First-principles data

| crystal | space group | functional | remark | bulk elastic modulus [GPa] | measured |
|---|---|---|---|---|---|
| AsNbO4 | Cmmm | MACE-MPA-0 (machine-learned potential) | - | 137 | - |
| InAl2P2As | Imm2 | GFN1-xTB (tight binding) | - | 68 | - |
| copper(I) selenide | Pn-3m | PBE | doubtful | 50 | - |
| Eu-Zn-In compound Eu6ZnIn | P-6m2 | PET-OMat-S (machine-learned potential) | - | 18 | - |
| ScInGa2O6 (scandium indium gallium oxide) | R3 | SevenNet-0+D3(BJ) (machine-learned potential) | - | 186 | - |
| rock-salt PbSe | Fm-3m | PET-MAD-S 1.6 (machine-learned potential) | - | 48 | bulk modulus = 54.1 GPa (298 K) |
| Co-Cu compound CoCu3 | P-6m2 | MACE-MPA-0 (machine-learned potential) | - | 144 | - |
| In5GaN6 (indium gallium nitride) | R3 | SevenNet-l3i5 (machine-learned potential) | - | 132 | - |
| InGaNAs | P3m1 | PET-OMat-S (machine-learned potential) | - | 79 | - |
| Cu3Sn | P63/mmc | PBEsol | - | 130 | Cu3Sn (Pmmn): bulk modulus = 113.8 GPa (ultrasonic pulse-echo) |
| zinc-blende HgSe | F-43m | PBEsol | - | 51 | bulk modulus = 51.6 GPa (zinc blende, high-pressure elastic constant measurement) |
| aluminum | - | PBE | - | 78 | bulk modulus = 75 GPa (adiabatic) |
| cubic KCdF3 | Pm-3m | PET-OMat-S (machine-learned potential) | - | 56 | - |
| YAlN2 | R-3m | MACE-MPA-0 (machine-learned potential) | - | 186 | - |
| rock-salt indium nitride | Fm-3m | LDA | - | 194 | bulk modulus = 170 GPa (rocksalt) |
| Co-Ni-Cu compound CoNiCu | P3m1 | EAM (force field) | - | 154 | - |